{"compound": "GaIn4As2Sb3", "space_group": "No. 44", "system": "(100) slab, film thickness 8.9 Å", "method": "rVV10", "VBM depth below vacuum [eV]": 4.7}
{"compound": "PtNi2Ag3O6", "space_group": "C2/m", "system": "(010) surface, 4.5 Å film", "method": "DFT-HSE06", "VBM depth below vacuum [eV]": 5.7}
{"compound": "Ge2SnF8", "system": "neutral point defect v_F (site 1 of 3) in a sheet, 33-atom host supercell", "method": "DFT-PBEsol", "remark": "doubtful", "VBM depth below vacuum [eV]": 5.5}
{"compound": "CuC3NH4I", "system": "neutral point defect N_C (next to 1 H) in a sheet, 40-atom host supercell", "method": "r²SCAN+rVV10", "remark": "doubtful", "VBM depth below vacuum [eV]": 4.3}
{"compound": "AgScCs2F6", "space_group": "No. 225", "system": "(110) slab, film thickness 12.6 Å", "method": "DFT-PBEsol", "VBM depth below vacuum [eV]": 6.0}
{"compound": "Zn3CdS2Te2", "space_group": "No. 156", "system": "(11-20) slab, film thickness 6.2 Å", "method": "HISS+SOC", "VBM depth below vacuum [eV]": 6.2}
{"compound": "TiSrO3", "space_group": "No. 148", "system": "(10-11) slab, film thickness 8.9 Å", "method": "DFT-PBEsol", "VBM depth below vacuum [eV]": 4.7, "experiment": "TiSrO3 (cubic perovskite, Pm-3m): ionisation energy = 7.5 eV ((001) face, photoelectron spectroscopy)"}
{"compound": "Te2Se", "space_group": "No. 160", "system": "freestanding sheet, 2-layer stack", "method": "HSEsol", "remark": "doubtful", "VBM depth below vacuum [eV]": 6.0}
{"compound": "CdPb3SSe3", "space_group": "No. 8", "system": "(010) slab, film thickness 8.4 Å", "method": "HISS", "VBM depth below vacuum [eV]": 5.4}
{"compound": "LaMgNO", "space_group": "No. 29", "system": "(100) slab, film thickness 8.5 Å", "method": "DFT-r2SCAN", "VBM depth below vacuum [eV]": 3.6}
{"compound": "SrSiAs2", "system": "thin film exposing the (110) face, thickness ≈ 10 Å, indices referred to the ordered cell, P substituted for the outermost As", "method": "DFT-HSE06", "VBM depth below vacuum [eV]": 4.5}
{"compound": "HgGeSe", "space_group": "No. 11", "system": "(010) slab, film thickness 4.0 Å", "method": "HISS+SOC", "VBM depth below vacuum [eV]": 5.3}
{"compound": "Hf2STe3", "space_group": "No. 12", "system": "freestanding sheet, 2-layer stack", "method": "HSE12", "VBM depth below vacuum [eV]": 5.0}
{"compound": "BiAlCa2O6", "space_group": "No. 14", "system": "(010) slab, film thickness 11.1 Å", "method": "DFT-PBEsol", "VBM depth below vacuum [eV]": 6.0}
{"compound": "Al4InAs3Sb2", "space_group": "No. 8", "system": "(010) slab, film thickness 6.3 Å", "method": "rVV10", "VBM depth below vacuum [eV]": 5.2}
{"compound": "YAgS2", "space_group": "C2/m", "system": "(001) surface, 12.2 Å film", "method": "TASK", "VBM depth below vacuum [eV]": 5.4}
{"compound": "Ga2In2STe5", "space_group": "No. 8", "system": "(010) slab, film thickness 8.3 Å", "method": "optPBE-vdW", "VBM depth below vacuum [eV]": 5.5}
{"compound": "NaSbS2", "system": "thin film exposing the (001) face, approx. thickness 11 Å, Tl instead of the outermost Na", "method": "optB88-vdW", "VBM depth below vacuum [eV]": 4.2}
{"compound": "VZnAgO4", "space_group": "No. 82", "system": "(100) slab, film thickness 12.6 Å", "method": "DFT (LDA)", "VBM depth below vacuum [eV]": 7.2}
{"compound": "CaBi2O4", "space_group": "C2/m", "system": "(001) surface, 6.1 Å film", "method": "DFT-r2SCAN", "VBM depth below vacuum [eV]": 5.7}
{"compound": "SnHf2S5Se", "system": "neutral point defect Se_S (site 2 of 5) in a sheet, 27-atom host supercell", "method": "DFT-PBEsol", "remark": "doubtful", "VBM depth below vacuum [eV]": 6.2}
{"compound": "GaIrBaO6", "space_group": "No. 149", "system": "(11-20) slab, film thickness 10.4 Å", "method": "DFT-PBEsol", "VBM depth below vacuum [eV]": 5.7}
{"compound": "AgBSe2", "space_group": "No. 2", "system": "freestanding sheet, 2-layer stack", "method": "N12-SX", "VBM depth below vacuum [eV]": 5.8}
{"compound": "Tl2PdF6", "space_group": "No. 164", "system": "(10-11) slab, film thickness 10.4 Å", "method": "DFT-r2SCAN", "VBM depth below vacuum [eV]": 7.8}
{"compound": "NaBH3", "space_group": "No. 2", "system": "(110) slab, film thickness 11.2 Å", "method": "DFT-r2SCAN", "VBM depth below vacuum [eV]": 5.3}
{"compound": "AgCuS", "space_group": "Pnma", "system": "(100) surface, 15.9 Å film", "method": "BLYP+D3", "VBM depth below vacuum [eV]": 3.0}
{"compound": "zircon-type VScO4", "space_group": "No. 141", "system": "(110) slab, film thickness 7.2 Å", "method": "DFT-PBEsol", "VBM depth below vacuum [eV]": 7.7}
{"compound": "HCdOF", "system": "thin film exposing the (010) face, slab thickness of about 11 Å, surface indexed in the ordered cell", "method": "DFT-r2SCAN", "VBM depth below vacuum [eV]": 7.2}
{"compound": "MnKF3", "system": "thin film exposing the (100) face, approx. thickness 9 Å, Br instead of the outermost F", "method": "DFT-PBEsol", "VBM depth below vacuum [eV]": 5.3}
{"compound": "InP", "space_group": "No. 136", "system": "(001) slab, film thickness 10.4 Å", "method": "HISS", "VBM depth below vacuum [eV]": 5.7, "experiment": "InP (F-43m): ionisation energy = 5.85 eV"}
{"compound": "In5NAs3Sb", "space_group": "R3m", "system": "(11-20) surface, 4.2 Å film", "method": "DFT-r2SCAN", "VBM depth below vacuum [eV]": 5.4}
{"compound": "Sn2SrSe3", "system": "thin film exposing the (010) face, thickness ≈ 11 Å, indices referred to the ordered cell, S substituted for the outermost Se", "method": "DFT-PBEsol", "VBM depth below vacuum [eV]": 4.3}